Computed values

| compound | space group | system | functional | remark | result | experimental value |
|---|---|---|---|---|---|---|
| rutile NiF2 | P4_2/mnm | - | PBE | - | largest atomic spin magnetic moment 1.655 Bohr magnetons | ordered moment 1.96 μB (rutile with small orthorhombic distortion below TN, single crystal, for Ni, 10 K, high-energy nonresonant magnetic x-ray diffraction) |
| TiO2 | Pnma | - | rSCAN | - | ΔEf -3.31 eV per atom | TiO2 (phase not stated): formation enthalpy -944.7 kJ/mol (298 K) |
| CsInO2 | P6_3/mmc | - | PBE | - | direction-averaged hole mass mh (harmonic mean) 0.884 mₑ | - |
| VMoC | P3m1 | (11-20) in-plane biaxial strain of -1% | PBE | - | cell length a 2.964 Å; lattice constant c 4.530 Å; theoretical density 7.596 g/cm³; average nearest-neighbor distance 2.040 Å; shortest V–X distance (X in the first shell) 2.011 Å; longest V bond length in the first coordination shell 2.026 Å | - |
| Ti2S3O | Amm2 | uniaxial [010] strain of +1.6%, laterally clamped | r2SCAN | doubtful: it includes the strain energy of another functional's geometry | total energy per atom referenced to zero strain -2.418 meV/atom | - |
| NaLi3S2 | Fd-3m | - | LDA | - | ΔEf -1.27 eV per atom | - |
| Ag3Cu3Sn2 | Pm | -1.6% uniaxial strain along [001] | PBEsol | - | atomic volume 16.1 A^3/atom | - |
| SrSbSe2Br | - | two-dimensional (2D) nanosheet | PBEsol | - | electron work function 4.72 eV | - |
| ScAl3N4 | P3m1 | - | PBEsol | without LO-TO splitting | top zone-centre optical mode 795 1/cm | - |
| In4As3Sb | Amm2 | - | PET-OMat-S (machine-learned potential) | - | Debye temperature from elastic constants 215.2 K | - |
| WS2 | - | two-dimensional (2D) nanosheet, strained +2% along both in-plane axes | PBE | without LO-TO splitting | top zone-centre optical mode 416 1/cm | - |
| ZnV2O6 | C2/m | (100) in-plane biaxial strain of +1.6% | PBE | doubtful: this method may have relaxed the cell to another structure than the given one | total energy per atom referenced to zero strain 3.797 meV/atom; average in-plane stress (tensile positive) 3.020 GPa | - |
| WMo7N8 | Cm | +3% biaxial strain in the (010) plane, other dimensions held | r2SCAN | - | average nearest-neighbor distance 2.180 Å; shortest Mo–X distance (X in the first shell) 2.146 Å; longest Mo bond length in the first coordination shell 2.367 Å | - |
| CsBiO2 | C2/c | - | MACE-MPA-0 (machine-learned potential) | - | ΔEf -1.48 eV per atom | - |
| SrRuO3 | I4/mcm | (100) in-plane biaxial strain of -1.6% | PBE | - | lattice constant c 7.904 Å; theoretical density 6.449 g/cm³; average nearest-neighbor distance 2.098 Å; shortest O–X distance (X in the first shell) 1.976 Å; longest O bond length in the first coordination shell 1.998 Å; strain along the (100) plane normal 1.524 % | unstrained SrRuO3 (orthorhombic perovskite, Pnma): density 6518 kg/m³ |
| MgZn4O5 | C2/m | uniaxial [001] strain of +2.25%, laterally clamped | HSE06@PBE | - | calculated bandgap 3.06 eV | Mg0.2Zn0.8O (wurtzite, P63mc): band gap 3.58 eV (film, 300 K, UV-Vis transmittance and reflectance) |
| SnGeSi10 | Cm | - | PBE | - | atomic volume 21.8 A^3/atom | - |
| Li2TaNbO6 | Amm2 | (100) in-plane biaxial strain of -1.5% | HSE06@PBE | - | calculated bandgap 5.36 eV | - |
| Al | - | - | EAM (force field) | - | Hill shear modulus 32.23 GPa; Hill-averaged Young's modulus 85.38 GPa; C11 116.6 GPa; C12 63.19 GPa; C44 36.56 GPa | shear modulus 26 GPa (fcc), Young's modulus 69 GPa (bulk), C11 108 GPa (fcc, single crystal, 298 K), C12 61.3 GPa (fcc), C44 28 GPa (fcc) |
| ZrNbN2 | Fd-3m | - | optB86b-vdW | doubtful: it includes the strain energy of another functional's geometry | total energy with respect to the P4/mmm-ordered phase -23.08 meV/atom | - |
| GeBiSb3Te7 | P3m1 | - | rev-vdW-DF2 | - | calculated lowest direct bandgap 0.178 eV | - |
| MoWS4 | - | two-dimensional (2D) nanosheet, ΔL/L0 = +4.5% along the in-plane direction orthogonal to a shortest lattice vector, other dimensions clamped | LAK | - | conduction-band effective mass 0.36 mₑ | - |
| zinc-blende ZnS | F-43m | +1.5% biaxial strain in the (110) plane | PBEsol | without LO-TO splitting | top zone-centre optical mode 273 1/cm | unstrained ZnS (F-43m): highest zone-centre phonon 277 cm⁻¹ (Raman scattering at room temperature) |
| alpha-Mg2SiO4 | - | at 6 GPa | HSE06@PBE | - | calculated bandgap 6.94 eV | Mg2SiO4 (forsterite, Pnma) at ambient pressure: optical gap 7.5 eV (single crystal, onset of absorption, possibly excitonic, band gap may be higher, optical transmission) |
| AgCu5Sb2 | Amm2 | - | PBE | - | longest Sb bond length in the first coordination shell 3.278 Å | - |
| Ni3GeO4 | Cm | - | rev-vdW-DF2 | - | magnetization M 0.47 Bohr magnetons per atom | - |
| ZrS2 | - | two-dimensional (2D) nanosheet, strained -1.5% along both in-plane axes | HSE06@PBE | - | calculated bandgap 1.98 eV | - |
| VS2 | Pa-3 | (001) in-plane biaxial strain of +2% | revPBE | doubtful | DOS within ~0.4 eV of EF 0.932 states/eV per atom; electron spin polarization in an energy window around EF 47.98 % | - |
| GdYNi2P8 | I4/mmm | - | PBE+U | - | largest atomic spin magnetic moment 7.000 Bohr magnetons | - |
| Sr4CuCoN4 | C2/m | - | PET-MAD-S 1.6 (machine-learned potential) | - | atomic volume 18.4 A^3/atom | - |
| HfPtSi | Pnma | - | PBEsol | - | frequency of the lowest Γ-point optical mode (negative values denote imaginary frequencies) 72.66 1/cm | - |
| W2MoO9 | Cmmm | (001) in-plane biaxial strain of +1.6%, no out-of-plane cell relaxation | PBEsol | - | average nearest-neighbor distance 1.913 Å; shortest Mo–X distance (X in the first shell) 1.901 Å; longest Mo bond length in the first coordination shell 1.922 Å | - |